Simulation summary

Q: What does r²SCAN give for B2AsSb (R3m) (on the lattice of B2PSb) (remark: without LO-TO splitting)?
A: The maximum zone-center phonon frequency (no LO-TO splitting) is 741 cm⁻¹.

Task: estimate the r²SCAN result for MgCd4Hg3Se8 (P3m1) (remark: without LO-TO splitting).
Answer: maximum zone-center phonon frequency (no LO-TO splitting) 292 cm⁻¹

Task: estimate the HSE06 result for Sc2RuPt (P4/mmm) (+3% biaxial strain in the (100) plane, other dimensions held) (remark: without LO-TO splitting).
Answer: maximum zone-center phonon frequency (no LO-TO splitting) 317 cm⁻¹

Q: What does r²SCAN give for PdAu5 (#123) (remark: without LO-TO splitting)?
A: The maximum zone-center phonon frequency (no LO-TO splitting) is 176 cm⁻¹.

Task: estimate the LDA result for Cs2HgClBr3 (Immm) (remark: without LO-TO splitting).
Answer: maximum zone-center phonon frequency (no LO-TO splitting) 221 cm⁻¹

Q: What does PET-OMat-S+D3(BJ) (machine-learned potential) give for AgCuB2S4 (#82) (+2.4% (100) biaxial strain, out-of-plane dimension fixed) (remark: without LO-TO splitting)?
A: The maximum zone-center phonon frequency (no LO-TO splitting) is 626 cm⁻¹.

Task: estimate the rVV10 result for SiSSe (C2/m) (-4.5% biaxial strain in the (001) plane, other dimensions held) (remark: without LO-TO splitting).
Answer: maximum zone-center phonon frequency (no LO-TO splitting) 561 cm⁻¹

Task: estimate the HSE06 result for Sc2GeO5 (#36) (remark: without LO-TO splitting).
Answer: maximum zone-center phonon frequency (no LO-TO splitting) 926 cm⁻¹

Q: What does HSE06 give for MgSi5 (#187) (remark: without LO-TO splitting)?
A: The maximum zone-center phonon frequency (no LO-TO splitting) is 305 cm⁻¹.

Q: What does PBEsol give for Sr2CuO4 (I4/mmm) (at 4 GPa) (remark: without LO-TO splitting)?
A: The maximum zone-center phonon frequency (no LO-TO splitting) is 601 cm⁻¹.

Q: What does BEEF-vdW give for AlCu (#123) (remark: without LO-TO splitting)?
A: The maximum zone-center phonon frequency (no LO-TO splitting) is 252 cm⁻¹.

Task: estimate the r²SCAN result for TiO2 (#12) (remark: without LO-TO splitting).
Answer: maximum zone-center phonon frequency (no LO-TO splitting) 805 cm⁻¹
In the lab, TiO2 (rutile, P42/mnm) shows a highest zone-centre phonon of 826 cm⁻¹ (Raman).

Task: estimate the HSE06 result for argutite (GeO2) (shear strain of +6.75% between the [001] and [110] directions) (remark: without LO-TO splitting).
Answer: maximum zone-center phonon frequency (no LO-TO splitting) 872 cm⁻¹
In the lab, unstrained GeO2 (rutile, P42/mnm) shows a highest zone-centre phonon of 870 cm⁻¹ (single crystal, nonpolarized backscattering Raman).

Q: What does PET-OMat-S (machine-learned potential) give for MnCoAl (P4/nmm) (remark: without LO-TO splitting)?
A: The maximum zone-center phonon frequency (no LO-TO splitting) is 348 cm⁻¹.

Q: What does PBEsol give for Ga2InAs3 (#36) (remark: without LO-TO splitting)?
A: The maximum zone-center phonon frequency (no LO-TO splitting) is 261 cm⁻¹.

Q: What does Stillinger-Weber (force field) give for Cd3HgS3Te (R3m) (remark: without LO-TO splitting)?
A: The maximum zone-center phonon frequency (no LO-TO splitting) is 360 cm⁻¹.